Simulation summary

Task: estimate the r2SCAN+rVV10 result for Sc5Sb3Te12 [C2/m, monoclinic] (treated as non-magnetic).
Answer: energy of formation -0.92 eV per atom

Task: estimate the DFT (r2SCAN) result for Cu2Mn [Pmma, orthorhombic].
Answer: energy of formation -0.02 eV per atom

Task: estimate the r2SCAN+U result for TiFeO3F [P4_1, tetragonal].
Answer: energy of formation -2.69 eV per atom

Task: estimate the r2SCAN+U result for HfNiCuO4 [Pc, monoclinic].
Answer: energy of formation -2.21 eV per atom

Task: estimate the r2SCAN+U result for AlMn2O2F3 [Cm, monoclinic].
Answer: energy of formation -2.94 eV per atom

Q: What does DFT (r2SCAN) give for LiMn2H4 [Fd-3m]?
A: The energy of formation is -0.13 eV per atom.

Q: What does r2SCANh give for Na4TiO4 [P-1]?
A: The energy of formation is -2.32 eV per atom.

Q: What does DFT (r2SCAN) give for Mg2SiO4 [P-3m1, trigonal]?
A: The energy of formation is -3.01 eV per atom.
Experiment gives Mg2SiO4 (Pnma) a formation enthalpy of -2179.4 kJ/mol (298 K).

Q: What does r2SCAN+U give for MoGa2O6 [P-1, triclinic]?
A: The energy of formation is -2.02 eV per atom.

Task: estimate the DFT (r2SCAN) result for K2NaCr3H12 [C2/c].
Answer: energy of formation -0.16 eV per atom

Task: estimate the DFT (r2SCAN) result for Cs5KCd2O10N2 [P-1, triclinic].
Answer: energy of formation -1.13 eV per atom

Q: What does DFT (r2SCAN) give for W3Ni [P21/m]?
A: The energy of formation is 0.02 eV per atom.

Task: estimate the r2SCAN+rVV10 result for MoSe4 [P1, triclinic].
Answer: energy of formation -0.41 eV per atom

Q: What does DFT (r2SCAN) give for MoCu3O3 [P2_1/m, monoclinic]?
A: The energy of formation is -1.14 eV per atom.

Q: What does DFT (r2SCAN) give for Ga2B3 [P-3m1, trigonal]?
A: The energy of formation is 0.22 eV per atom.

Task: estimate the DFT (r2SCAN) result for SnZnBaSe4 [P4mm, tetragonal].
Answer: energy of formation -0.92 eV per atom

Task: estimate the DFT (r2SCAN) result for Ta2MgN4 [Fd-3m, cubic].
Answer: energy of formation -1.26 eV per atom

Q: What does DFT (r2SCAN) give for MoTaLaKO6 [P1, triclinic]?
A: The energy of formation is -2.85 eV per atom.

Q: What does DFT (r2SCAN) give for TiCo2Si [P6_3/mmc, hexagonal]?
A: The energy of formation is -0.49 eV per atom.
As measured, TiCo2Si (Fm-3m) has a formation enthalpy of -245 kJ/mol (give or take 0.018, at 298 K, by direct synthesis calorimetry).

Task: estimate the DFT (r2SCAN) result for V2NiCu [P42/mmc].
Answer: energy of formation -0.08 eV per atom

Task: estimate the DFT (r2SCAN) result for Tc7SiO24 [R-3, rhombohedral].
Answer: energy of formation -1.48 eV per atom

Task: estimate the DFT (r2SCAN) result for WTiO4 [P2/c, monoclinic].
Answer: energy of formation -2.63 eV per atom

Task: estimate the r2SCAN+rVV10 result for Y2MoO5(O2) [P21].
Answer: energy of formation -2.88 eV per atom

Task: estimate the DFT (r2SCAN) result for MnScN2 [P4/nmm].
Answer: energy of formation -1.35 eV per atom